DFT results

crystal	space group	case	functional	remark	result	experimental value
tetragonal Cs2RbTaS8	I-42m	-	DFT (LDA)	-	calculated density 4.116 g/cm^3; mean nearest-neighbour distance 2.395 Å; unit cell dimension a 8.390 Å; c-axis lattice parameter 9.041 Å; average distance from the S site to its first coordination shell 2.075 Å	-
γ-InSe	-	uniaxial [11-20] strain of +1.6%	PET-OMat-S+D3(BJ) (machine-learned potential)	-	volume 29 Å^3/atom	-
rhombohedral BaAl2ZrO6	R32	at 1.5 GPa	DFT-PBEsol	-	volume change -0.841 %	-
rhombohedral InAlO3	R3m	(11-20) in-plane biaxial strain of -3%, no out-of-plane cell relaxation	MACE-MPA-0 (machine-learned potential)	-	E_strain 27.69 meV atom⁻¹; mean in-plane stress (negative in compression) -14.09 GPa	-
SiSn	Cm	-	DFT-r2SCAN	doubtful: it includes the strain energy of another functional's geometry	formation energy from the elements 0.1 eV/atom	-
orthorhombic ordered Hf0.5Zr0.5H2	Imma	-	DFT-PBEsol	doubtful: the cells may differ in a second way, such as a distortion that only some of them made, so their differences needn't come from the stated change	formation energy from the elements -0.6 eV/atom	-
orthorhombic GeO	Cmce	-	r2SCAN+rVV10	-	calculated density 5.037 g/cm^3; mean nearest-neighbour distance 1.933 Å; unit cell dimension a 4.445 Å; b-axis lattice constant 4.736 Å; c-axis lattice parameter 11.10 Å; average nearest-neighbor distance at the 4-coordinate Ge site 2.143 Å	-
clinoenstatite (MgSiO3)	P21/c	-0.8% biaxial strain in the (010) plane	mBJ	-	calculated lowest direct bandgap 7.097 eV	unstrained MgSiO3 (enstatite, Pbca): band gap = 8.8 eV (300 K, normal-incidence specular reflectance)
trigonal ordered HgS0.5Te0.5	P3m1	uniaxial [0001] strain of +1%	DFT-PBEsol	-	lowest zone-center optical phonon frequency (negative if imaginary) 17.58 cm^-1	-
L10 NiFe	P4/mmm	+1% uniaxial strain along [001]	DFT-PBEsol	-	unit cell dimension a 2.464 Å; c-axis lattice parameter 3.560 Å; calculated density 8.804 g/cm^3; mean nearest-neighbour distance 2.464 Å; shortest bond length from Ni to its first coordination sphere 2.464 Å; maximum distance from Ni to its first-shell neighbors 2.490 Å	unstrained NiFe (P4/mmm): a = 2.533, c = 3.582 Å (diffraction); unstrained NiFe (tetrataenite, P4/mmm): density = 8.275 g/cm³ (calculated from cell)
orthorhombic TiSi2O6	C222	-1.5% equibiaxial strain in (100)	DFT-PBEsol	-	hole effective mass m_h* harmonically averaged over directions 2.100 m0; E_strain 3.601 meV atom⁻¹; mean in-plane stress (negative in compression) -2.294 GPa	-
orthorhombic K2CuAs	Cmcm	-2.25% equibiaxial strain in (001)	DFT-PBE	without LO-TO splitting	maximum zone-center phonon frequency (no LO-TO splitting) 269 cm^-1	-
tetragonal CuSiP2	I-42d	-	DFT-PBEsol	-	electronic DOS in a window of about ±0.2 eV centered on the Fermi energy 0.557 states/eV per atom	-
rhombohedral B2NSb	R3m	-	DFT-PBE	-	electronic DOS in a window of about ±0.2 eV centered on the Fermi energy 0.195 states/eV per atom; Fermi-surface average of v_F 4.173 10⁵ m/s	-
alpha-Sn	Fd-3m	at 0.5 GPa	WC	-	electronic DOS in a window of about ±0.2 eV centered on the Fermi energy 0.064 states/eV per atom	-
PdAs2	Pa-3	-	SevenNet-0 (machine-learned potential)	-	volume 19 Å^3/atom	volume = 17.81 Å³/atom (diffraction)
WReS2Te2	P-6m2	-	LDA (VWN)	-	electronic DOS in a window of about ±0.2 eV centered on the Fermi energy 0.329 states/eV per atom	-
trigonal AlBN2	P3m1	-	GLLB-SC	-	hole effective mass m_h* harmonically averaged over directions 0.831 m0	-
SiS2-type BeCl2	-	-	DFT-HSE06	-	calculated lowest direct bandgap 8.128 eV	-
YAl5N6	P-3m1	-	DFT-PBEsol	-	volume 9 Å^3/atom	-
high quartz (SiO2)	-	-1.6% equibiaxial strain in (0001)	non-SCC DFTB (tight binding)	-	lowest zone-center optical phonon frequency (negative if imaginary) -69.16 cm^-1	-
orthorhombic TiTaNbN3	Imm2	+1.2% equibiaxial strain in (010)	rSCAN	-	electronic DOS in a window of about ±0.2 eV centered on the Fermi energy 0.353 states/eV per atom	-
Zn4SeTe3	Pm	-	DFT-PBEsol	-	electron effective mass 0.10 m0	-
RbLaGe2O6	P4/mmm	-	DFT-PBEsol	-	volume 11 Å^3/atom	-
CoNiIn2	P4/mmm	-1.6% biaxial strain in the (001) plane	DFT-PBEsol	-	electronic DOS in a window of about ±0.2 eV centered on the Fermi energy 0.575 states/eV per atom; Fermi-surface average of v_F 4.546 10⁵ m/s; spin polarization ratio near the Fermi energy -3.35 %; maximum spin magnetic moment on a single atom 0.578 μB; E_strain 2.266 meV atom⁻¹; mean in-plane stress (negative in compression) -1.052 GPa	-
orthorhombic KBiHf2O6	Pmm2	uniaxial [010] strain of +3%	SCAN	-	volume 14 Å^3/atom	-
monoclinic InTaS2Se2	Pm	(100) in-plane biaxial strain of +1%, no out-of-plane cell relaxation	PBE+D3(BJ)	-	lowest zone-center optical phonon frequency (negative if imaginary) -83.00 cm^-1	-
orthorhombic ordered Mg0.25Zn0.75O	Pmm2	-0.75% equibiaxial strain in (001)	DFT-PBE	doubtful	hole effective mass m_h* harmonically averaged over directions 0.598 m0	-
CoNi2Cu2	R3m	-0.5% biaxial strain in the (0001) plane	SevenNet-l3i5 (machine-learned potential)	-	volume 11 Å^3/atom	-
tetragonal ordered GeZr0.5Ti0.5O3	I4mm	-	DFT-PBEsol	-	calculated density 4.793 g/cm^3; mean nearest-neighbour distance 1.949 Å; unit cell dimension a 5.392 Å; c-axis lattice parameter 9.062 Å; average nearest-neighbor distance at the 8-coordinate Ge site 2.542 Å	-
tetragonal Al2Rh	P4/mmm	-	DFT-r2SCAN	-	volume 17 Å^3/atom	-
wurtzite BN	-	uniaxial [1-100] strain of +1%	PET-OMAD-S (machine-learned potential)	-	volume 6 Å^3/atom	unstrained BN (F-43m): volume = 5.91 Å³/atom (diffraction)